DFT results

ordered Hf₀.₅Zr₀.₅O₂ [Cmmm, orthorhombic], +1% uniaxial strain along [100]
functional: HSE06@PBE
calculated band gap: 5.6 eV

ordered In₀.₅Ga₀.₅N [P3m1, trigonal]
functional: GW (G0W0@LDA)
calculated band gap: 1.0 eV
experiment: In0.5Ga0.5N (alloy, wurtzite, P63mc): band gap = 1.75 eV (film, 295 K, optical absorption)